Computed values

NiTiSi$_{2}$ [P4/mmm, tetragonal], substitutional zirconium impurity at the titanium site, 25% Zr doping by DFT (PBE) → density of states N(E) averaged over approximately E$_{F}$ ± 0.4 eV 0.486 states/eV per atom
PtPdSi2 [P21/m], Ge substituting for Si (site 1 of 2), under -3% of biaxial strain in the (010) plane (on the ordered crystal's own axes), 1 in 16 by DFT (PBEsol) → density of states N(E) averaged over approximately E$_{F}$ ± 0.4 eV 0.230 states/eV per atom
Sn$_{2}$CuCo [P-3m1, trigonal], substitutional zinc impurity at the cobalt site, 25% Zn doping by DFT (r2SCAN) → density of states N(E) averaged over approximately E$_{F}$ ± 0.4 eV 0.517 states/eV per atom
Hf$_{4}$C$_{3}$N [R-3m, rhombohedral], substitutional sulfur impurity at the carbon site (site 2 of 2), 1/12 substitution by optB88-vdW → density of states N(E) averaged over approximately E$_{F}$ ± 0.4 eV 0.211 states/eV per atom
Co$_{3}$La$_{2}$ [Cmce, orthorhombic] by DFT (PBEsol) → density of states N(E) averaged over approximately E$_{F}$ ± 0.4 eV 1.103 states/eV per atom, spin polarization P close to the Fermi level -32.08 %, largest local spin magnetic moment μ$_{spin}$ 0.781 μB [experiment: ordered moment 0.35 μB (powder, for Co, neutron diffraction)]
Al$_{5}$Cu$_{3}$ [Pmm2, orthorhombic], neutral vacancy on the aluminum sublattice (site 2 of 4), simulation box of 32 atoms by PW91 → density of states N(E) averaged over approximately E$_{F}$ ± 0.4 eV 0.335 states/eV per atom
Al$_{3}$NiPt [P3m1, trigonal] by SCAN → density of states N(E) averaged over approximately E$_{F}$ ± 0.4 eV 0.224 states/eV per atom
HfTe2 [P-3m1], neutral Hf vacancy, 27-atom cell by PBE+D3(BJ) → density of states N(E) averaged over approximately E$_{F}$ ± 0.4 eV 0.387 states/eV per atom
TaNbCo4 [F-43m] by DFT (PBEsol) → density of states N(E) averaged over approximately E$_{F}$ ± 0.4 eV 1.454 states/eV per atom, spin polarization P close to the Fermi level -5.23 %
WVN$_{2}$ [P-6m2, hexagonal] by DFT-LDA → density of states N(E) averaged over approximately E$_{F}$ ± 0.4 eV 0.344 states/eV per atom
AgLi$_{2}$Ge [R-3m, rhombohedral] by rev-vdW-DF2 → density of states N(E) averaged over approximately E$_{F}$ ± 0.4 eV 0.184 states/eV per atom
Al$_{3}$Pt$_{2}$Nb [Pmc2$_{1}$, orthorhombic] by DFT (PBE) → density of states N(E) averaged over approximately E$_{F}$ ± 0.4 eV 0.462 states/eV per atom
Al$_{2}$CuS$_{4}$, two-dimensional crystal by revPBE → density of states N(E) averaged over approximately E$_{F}$ ± 0.4 eV 0.372 states/eV per atom
Li4CaCdGe2 [R-3m] by DFT (PBE) → density of states N(E) averaged over approximately E$_{F}$ ± 0.4 eV 0.257 states/eV per atom
GaAl$_{3}$Se$_{4}$ [I-42m, tetragonal] by DFT (PBEsol) → density of states N(E) averaged over approximately E$_{F}$ ± 0.4 eV 0.093 states/eV per atom
Nb$_{3}$TaN$_{4}$Br$_{4}$ [P3m1, trigonal] by PBE+D3(BJ) → density of states N(E) averaged over approximately E$_{F}$ ± 0.4 eV 0.466 states/eV per atom, mixing energy relative to NbNBr and TaNBr in the P3m1 structure -9.165 meV atom⁻¹
Al$_{3}$Mg [Cmmm, orthorhombic], neutral aluminum antisite on the magnesium site, simulation box of 32 atoms by DFT (r2SCAN) (remark: doubtful: the k-mesh, or the interpolation on it, may be too coarse) → density of states N(E) averaged over approximately E$_{F}$ ± 0.4 eV 0.322 states/eV per atom
ZrMoTe4 [P21/m] by r2SCAN+rVV10 → density of states N(E) averaged over approximately E$_{F}$ ± 0.4 eV 0.367 states/eV per atom
CuNiZn2 [P4/mmm] by DFT (PBEsol) → density of states N(E) averaged over approximately E$_{F}$ ± 0.4 eV 0.417 states/eV per atom, mixing energy relative to CuZn and NiZn in the P4/mmm structure 5.961 meV atom⁻¹
Ga$_{5}$Pd [I4/mcm, tetragonal], substitutional indium impurity at the palladium site, 1/4 substitution by PW91 (remark: doubtful) → density of states N(E) averaged over approximately E$_{F}$ ± 0.4 eV 0.298 states/eV per atom
Cu2Al3 [P-3m1] by DFT (r2SCAN) → density of states N(E) averaged over approximately E$_{F}$ ± 0.4 eV 0.232 states/eV per atom
TiZrCN [P4/mmm] by r2SCAN+rVV10 → density of states N(E) averaged over approximately E$_{F}$ ± 0.4 eV 0.318 states/eV per atom
HfNb2Mo3N6 [P-6m2] by DFT (PBEsol) → density of states N(E) averaged over approximately E$_{F}$ ± 0.4 eV 0.450 states/eV per atom
T2-V$_{5}$B$_{2}$Si by DFT-LDA → density of states N(E) averaged over approximately E$_{F}$ ± 0.4 eV 0.456 states/eV per atom
TaWS3Se [P3m1], Sb substituting for Ta, 1 in 4 by rVV10 → density of states N(E) averaged over approximately E$_{F}$ ± 0.4 eV 0.243 states/eV per atom
RuZrSr$_{2}$O$_{6}$ [I4/m, tetragonal] by DFT-LDA → density of states N(E) averaged over approximately E$_{F}$ ± 0.4 eV 0.324 states/eV per atom, spin polarization P close to the Fermi level -53.85 %, largest local spin magnetic moment μ$_{spin}$ 1.240 μB
TiMoS4 [P-6m2], Cl substituting for S (next to 3 Mo), 25% Cl by r2SCAN+D3(BJ) (remark: doubtful) → density of states N(E) averaged over approximately E$_{F}$ ± 0.4 eV 0.601 states/eV per atom
Fe4Co [R-3m] by revPBE → density of states N(E) averaged over approximately E$_{F}$ ± 0.4 eV 0.591 states/eV per atom, spin polarization P close to the Fermi level -15.25 %, largest local spin magnetic moment μ$_{spin}$ 2.609 μB
NbYB$_{4}$ [Pmmm, orthorhombic] by DFT-LDA → density of states N(E) averaged over approximately E$_{F}$ ± 0.4 eV 0.146 states/eV per atom
TlBi2 [P6/mmm] by rSCAN → density of states N(E) averaged over approximately E$_{F}$ ± 0.4 eV 0.409 states/eV per atom
Al$_{4}$WTi [Amm2, orthorhombic] by DFT (r2SCAN) → density of states N(E) averaged over approximately E$_{F}$ ± 0.4 eV 0.523 states/eV per atom
W [Im-3m], neutral O interstitial, 32-atom cell by DFT (PBE) → density of states N(E) averaged over approximately E$_{F}$ ± 0.4 eV 0.484 states/eV per atom